First-principles data

With r²SCAN, we obtain for Hg2GeSe4 (space group I-4) a mean atomic volume of 27.2 Å³/atom. In the lab, it shows a volume of 25.93 Å³/atom (diffraction).
With GGA-PBEsol, we obtain for Pd2KO3 (space group R-3m) a mean atomic volume of 16.4 Å³/atom. In experiments on it, the volume is 16.66 Å³/atom (293 K, diffraction).
With PET-OMAD-S (machine-learned potential), we obtain for antifluorite K2O (space group Fm-3m) a mean atomic volume of 21.2 Å³/atom. Experiment gives it a volume of 22.22 Å³/atom (diffraction).
Calculations on TiV2C3 (space group P-3m1) with GGA-PBE yield a mean atomic volume of 9.4 Å³/atom.
With PET-MAD-S 1.6 (machine-learned potential), we obtain for Al5P3As2 (space group R3m) a mean atomic volume of 21.5 Å³/atom.
Calculations on Ti2TaVSi4 (space group Pmmm) with GGA-PBEsol yield a mean atomic volume of 14.1 Å³/atom.
Calculations on Ni2Co3Fe3 (space group Pmmm) (at p = 6 GPa) with GGA-PBEsol yield a mean atomic volume of 10.4 Å³/atom.
With MEAM (force field), we obtain for cubic titanium(IV) carbide (uniaxial strain ∥ [001]: -1%) a mean atomic volume of 10.7 Å³/atom. Experiment gives unstrained TiC (Fm-3m) a volume of 10.13 Å³/atom (diffraction).
Calculations on hexagonal gallium mononitride (+1.5% (0001) biaxial strain) with r²SCAN+D3(BJ)-ATM yield a mean atomic volume of 11.6 Å³/atom. As measured, unstrained GaN (P63mc) has a volume of 11.52 Å³/atom (diffraction).
Calculations on TiSnPb2O6 (space group P4/mmm) (at p = 3 GPa) with GGA-PBEsol yield a mean atomic volume of 12.6 Å³/atom.
With PBE+U, we obtain for SrCaNi4O8 (space group Pmmn) a mean atomic volume of 12.1 Å³/atom.
With GGA-PBEsol, we obtain for Ti2ZrPb3O9 (space group P4mm) (-1.5% (001) biaxial strain) a mean atomic volume of 13.2 Å³/atom.
With PET-OMat-S (machine-learned potential), we obtain for RuFe2Pt (space group P4/mmm) a mean atomic volume of 13.2 Å³/atom.
With SevenNet-l3i5+D3(BJ) (machine-learned potential), we obtain for tellurium-I (uniaxial strain ∥ [0001]: +3.6%) (remark: doubtful: it relaxed to a cell whose proportions differ from the given one's by over 8%) a mean atomic volume of 31.1 Å³/atom. Measurements on unstrained Te (P3221) find a volume of 33.77 Å³/atom (diffraction).
With PET-OMAD-S (machine-learned potential), we obtain for AlGa3In2As6 (space group P1) (+2.4% (001) biaxial strain) a mean atomic volume of 25.4 Å³/atom.
With PBE+D3(BJ), we obtain for cinnabar-type mercury(II) selenide (+2.25% (0001) biaxial strain) a mean atomic volume of 26.5 Å³/atom. Experiment gives unstrained HgSe (F-43m) a volume of 28.07 Å³/atom (diffraction).
With GGA-PBEsol, we obtain for Mg2Na2CSe (space group Pmm2) a mean atomic volume of 21.7 Å³/atom.
With PET-OMat-S (machine-learned potential), we obtain for Sn3Y (space group Fm-3m) (at p = 2 GPa) a mean atomic volume of 27.0 Å³/atom.
With GGA-PBE, we obtain for thortveitite-type indium digermanate (uniaxial strain ∥ [100]: +1.6%) a mean atomic volume of 13.5 Å³/atom. In experiments on unstrained In2Ge2O7 (C2/m), the volume is 12.54 Å³/atom (diffraction).
Calculations on Hf2ZrSe4Te2 (space group P3m1) (+2% biaxial strain in the (0001) plane) with rev-vdW-DF2 yield a mean atomic volume of 27.3 Å³/atom.
Calculations on InBTeF4 (space group F-43m) with LDA yield a mean atomic volume of 14.2 Å³/atom.
With r²SCAN+D3(BJ), we obtain for ZrGeTe4 (space group Cmc21) a mean atomic volume of 29.8 Å³/atom. As measured, it has a volume of 29.04 Å³/atom (150 K, diffraction).
With SevenNet-0 (machine-learned potential), we obtain for NiCoSi4 (space group P4/mmm) (+1.5% (001) biaxial strain) a mean atomic volume of 13.2 Å³/atom.
With GGA-PBE, we obtain for Fe8Co7Ni (space group P4/mmm) a mean atomic volume of 11.5 Å³/atom.
With WC, we obtain for Hg5SSe4 (space group I-4m2) a mean atomic volume of 29.0 Å³/atom.
Calculations on zinc-blende gallium(III) antimonide (space group F-43m) with PET-MAD-S 1.6 (machine-learned potential) yield a mean atomic volume of 28.9 Å³/atom.
Calculations on PtRu11 (space group Pmm2) (uniaxial strain ∥ [100]: -0.75%) with r²SCAN yield a mean atomic volume of 13.6 Å³/atom.
With PBE+D3, we obtain for stannite copper cadmium tin sulphide (space group I-42m) (-2.4% (001) biaxial strain) a mean atomic volume of 21.0 Å³/atom.
With AM05, we obtain for cubic calcium difluoride (+0.5% (111) biaxial strain) a mean atomic volume of 13.6 Å³/atom. When unstrained CaF2 (Fm-3m) is measured, the volume is 13.58 Å³/atom (diffraction).
Calculations on Lu2WTe6 (space group R-3) (at 1.5 GPa) with GGA-PBE yield a mean atomic volume of 30.1 Å³/atom.
Calculations on Si3GeAs4SeO (space group P1) with GGA-PBE yield a mean atomic volume of 24.6 Å³/atom.
With SevenNet-l3i5+D3(BJ) (machine-learned potential), we obtain for AsAlO3 (space group R3m) (at 6 GPa) a mean atomic volume of 10.8 Å³/atom.